Simulation summary

HSE06@PBE predicts that LiAsF$_{6}$ in R$\bar{3}$ (ε$_{biax}$ = +3% in the (10$\bar{1}$0) plane, all other strains zero) has a computed energy gap of 7.30 eV.
revPBE+D3 predicts that GeSSe in C2 has a computed energy gap of 0.00 eV.
PBE+D2 gives ordered Mg$_{0.5}$Zn$_{0.5}$O in P3m1 (ε$_{biax}$ = -4.5% in the (0001) plane, all other strains zero) a computed energy gap of 2.06 eV. In the lab, Mg0.5Zn0.5O (alloy) shows a band gap of 4.5 eV (film).
HSE06@PBE gives a two-dimensional crystal of AlGa$_{5}$Se$_{6}$ (+0.75% in-plane biaxial strain) a computed energy gap of 2.53 eV.
LDA predicts that ordered Al$_{0.5}$In$_{0.5}$N in Cm (+1.5% biaxial strain parallel to (001)) has a computed energy gap of 1.22 eV. When Al0.5In0.5N (alloy, wurtzite, P63mc) is measured, the optical gap is 2.56 eV (film, sputtered on sapphire, degenerate n-type 10^20-10^21 cm-3, Burstein-Moss shifted).
PBE gives ZrSnO$_{4}$ in Cmmm (-1% biaxial strain parallel to (010)) a computed energy gap of 2.39 eV.
LDA gives ScTaO$_{4}$ in C2/c a computed energy gap of 3.64 eV.
PBEsol gives wurtzite LiF in P63mc (-2% biaxial strain in the (11-20) plane) a computed energy gap of 7.62 eV. Measurements on unstrained LiF (Fm-3m) find a band gap of 13.7 eV (single crystal, optical absorption).
rev-vdW-DF2 gives PI$_{3}$ in R$\bar{3}$ (uniaxially strained by -1% along [1$\bar{1}$00]) a computed energy gap of 1.88 eV.
LDA predicts that alpha-SnO in P4/nmm has a computed energy gap of 0.37 eV. In the lab, it shows a band gap of 0.7 eV.
WC gives orthorhombic SrSnO3 in Pnma (at 2.5 GPa) a computed energy gap of 1.91 eV. In experiments on SrSnO3 (Pnma) at ambient pressure, the band gap is 4.16 eV.
HSE06@PBE predicts that Cd$_{4}$Se$_{2}$STe in Pmm2 (uniaxially strained by +1.5% along [100]) has a computed energy gap of 1.16 eV.
HSE06 gives BaCaRe2H18 in P-3m1 (+2.4% uniaxial strain along [0001]) a computed energy gap of 4.69 eV.
r2SCAN gives C14 NbFe$_{2}$ a computed energy gap of 0.00 eV.
HSE06@PBE gives PbZrO$_{3}$ in P4mm (+1.5% biaxial strain parallel to (001)) a computed energy gap of 3.15 eV.
PBE0@PBE gives SrPbAsBr in Pmm2 a computed energy gap of 1.48 eV.